First-principles data

Compound & Symmetry & Case & Functional & Remark & Result & measured \\
\hline
Rb$_{2}$Na$_{2}$HgP$_{2}$ & R-3m, rhombohedral & - & PBEsol & doubtful & mean electronic relative permittivity 5.264; mean lattice thermal conductivity at 300 K 0.615 W/(m K); lattice thermal conductivity across the c axis at 300 K 0.600 W/(m K); lattice thermal conductivity along the c axis at 300 K 0.646 W/(m K); mean lattice thermal conductivity at 300 K with a single isotope of each element 0.616 W/(m K); long-wavelength refractive index (mean over directions) 2.294 & - \\
B2 Cu1 Zr2 & #65 & - & TM & doubtful: it includes the strain energy of another functional's geometry & energy of formation -0.67 eV/atom & - \\
Sc$_{6}$Sn$_{2}$N & Fm-3m, cubic & - & HSE06 & - & Poisson's ratio (Hill average) 0.303; longitudinal speed of sound in a polycrystal 5.386 km/s; transverse speed of sound in a polycrystal 2.863 km/s; elastic Debye temperature 350.7 K & - \\
tetragonal cesium azide & - & - & PBEsol & - & lowest optical phonon at the zone centre (negative if imaginary) 49.85 cm⁻¹; mean electronic relative permittivity 2.722; long-wavelength refractive index (mean over directions) 1.650; birefringence (extraordinary less ordinary index) -0.186 & - \\
Au$_{2}$HgGeTe$_{4}$ & I-42m, tetragonal & -1% [100] uniaxial strain & r2SCAN & - & lattice constant c 12.46 Å; density 7.727 g/cm³; mean distance to the nearest neighbour 2.698 Å; shortest distance from Te to its first shell of neighbours 2.655 Å; longest distance from Te to its first shell of neighbours 2.876 Å; mean transverse strain 0.421 % & - \\
TiRhGe & P63/mmc & - & LDA & - & theoretical band gap 0.00 eV & - \\
In4Sn2SeS & I-4 & - & LDA & - & volume 31.1 Å³/atom & - \\
NaSrAs & F-43m, cubic & - & PET-MAD-S 1.6 (machine-learned potential) & - & volume 31.1 Å³/atom & NaSrAs (P-62m): volume 27.04 Å³/atom (diffraction) \\
zinc-blende ZnS & F-43m, cubic & - & PET-MAD-S 1.6 (machine-learned potential) & - & volume 19.6 Å³/atom & volume 19.09 Å³/atom (diffraction) \\
ScNbO$_{4}$ (scandium niobate) & C2/m, monoclinic & +0.8% (001) biaxial strain & GW (G₀W₀@PBEsol) & - & theoretical smallest direct gap 5.593 eV & unstrained ScNbO4 (monoclinic wolframite-type, P2/c): band gap 4.8 eV (powder, UV-vis diffuse reflectance) \\
Hf2MoCu & P4/mmm & - & rev-vdW-DF2 & - & density of states within about 0.2 eV of the Fermi level 0.868 states/eV per atom; mean Fermi velocity 3.971 10⁵ m/s & - \\
Al$_{2}$NP & Cm, monoclinic & -3% axial strain along [100] at fixed cross-section & HSE06 & - & theoretical smallest direct gap 1.019 eV & - \\
zinc-blende lithium iodide & F-43m, cubic & - & SCAN+rVV10 & - & volume 31.8 Å³/atom & LiI (Fm-3m): volume 27.00 Å³/atom (diffraction) \\
GaAlBAs$_{3}$ & C222$_{1}$, orthorhombic & - & PET-MAD-S 1.6 (machine-learned potential) & - & volume 19.3 Å³/atom & - \\
LiMgP & P63mc & - & LAK & - & mean electron mass 0.52 m_e & - \\
Sc$_{2}$Se$_{2}$Te & Immm, orthorhombic & - & r2SCAN & - & hole mass (harmonic mean over directions) 0.256 m_e & - \\